Simulation summary

DFT (PBEsol) run on BeHgMgSe₃ [Imm2] finished: V/N = 23.5 A^3/atom
DFT (PBEsol) run on ordered In₀.₈Al₀.₂Sb [I4̄m2] finished: V/N = 33.5 A^3/atom
vdW-DF2 run on CrIrTe [Cmcm] finished: V/N = 22.9 A^3/atom
PET-OMat-S (machine-learned potential) run on VMoNbC₃ [Imm2] finished: V/N = 10.3 A^3/atom
DFT (r2SCAN) run on SrCO₃ [R3m], -0.75% uniaxial strain along [0001] finished: V/N = 12.8 A^3/atom [experiment: unstrained SrCO3 (Pnma): volume = 12.76 Å³/atom (diffraction)]
vdW-DF-cx run on CaCd₃F₈ [Pm3̄m] finished: V/N = 13.1 A^3/atom
DFT (PBEsol) run on ScOBr [P4/nmm] finished: V/N = 18.3 A^3/atom [experiment: ScOBr (Pmmn): volume = 20.36 Å³/atom (293 K, diffraction)]
hybrid DFT (HSE06) run on K₃TeO₄Cl [P4̄3m] finished: V/N = 23.6 A^3/atom
rev-vdW-DF2 run on BiSbTe [C2/m], at 1 GPa finished: V/N = 34.3 A^3/atom
OFR2 run on AlBNP [Pmm2], +2.4% uniaxial strain along [001] finished: V/N = 11.3 A^3/atom
hybrid DFT (HSE06) run on Pd₅In [Cmmm] finished: V/N = 15.6 A^3/atom
OFR2 run on SrPb₂Bi [P4/mmm], -1.6% biaxial strain in the (110) plane finished: V/N = 30.2 A^3/atom
hybrid DFT (HSE06) run on half-Heusler ZrPtSn finished: V/N = 21.4 A^3/atom
HSE06+D3(BJ) run on Nb₂S [P4/nmm], +1% uniaxial strain along [110] finished: V/N = 15.9 A^3/atom
DFT (PBEsol) run on Ti4HfRu [P4/mmm] finished: V/N = 16.6 A^3/atom
hybrid DFT (HSE06) run on BiTaO₄ [C2] finished: V/N = 15.4 A^3/atom [experiment: BiTaO4 (Pnna): volume = 13.72 Å³/atom (diffraction)]
r2SCAN+SOC run on In2LuAlS6 [R3] finished: V/N = 21.3 A^3/atom
hybrid DFT (HSE06) run on Cu₃BiS₄ [I4̄2m] finished: V/N = 20.4 A^3/atom
DFT (PBEsol) run on FrBe₂BO₃F₂ [R32], -2% biaxial strain in the (0001) plane finished: V/N = 13.7 A^3/atom
HSEsol+SOC run on InSnSb [P6₃mc], +2.4% uniaxial strain along [0001] finished: V/N = 28.7 A^3/atom
HSEsol run on SrPdF₆ [Fm3̄m], +1% biaxial strain in the (001) plane finished: V/N = 19.7 A^3/atom
MACE-MPA-0 (machine-learned potential) run on CdMg₂Cu₂ [I4/mmm] finished: V/N = 19.0 A^3/atom
DFT (LDA) run on AlGaSSe₂ [Cc] finished: V/N = 26.0 A^3/atom
hybrid DFT (HSE06) run on Ta₅Ni [C2/m] finished: V/N = 16.9 A^3/atom
SevenNet-l3i5 (machine-learned potential) run on MgHfO₃ [R3c] finished: V/N = 11.6 A^3/atom
CHGNet 0.3.0 (machine-learned potential) run on Ca₂CoO₃ [Immm] finished: V/N = 12.9 A^3/atom [experiment: Ca2CoO3 (Cm): volume = 19.71 Å³/atom (diffraction)]
SevenNet-l3i5 (machine-learned potential) run on Au₆In [P4/mmm] finished: V/N = 20.2 A^3/atom
PET-OMAD-S (machine-learned potential) run on Cu2Au3Sn [C2/m] finished: V/N = 16.2 A^3/atom
hybrid DFT (HSE06) run on GaGe₂Sb [I4̄2d], at 6 GPa finished: V/N = 24.0 A^3/atom
OFR2 run on L12 CrPd₃ finished: V/N = 14.4 A^3/atom
OFR2 run on PdAg [Pm3̄m] finished: V/N = 15.7 A^3/atom
DFT (PBEsol) run on LuZr3In2 [P-3m1] finished: V/N = 22.4 A^3/atom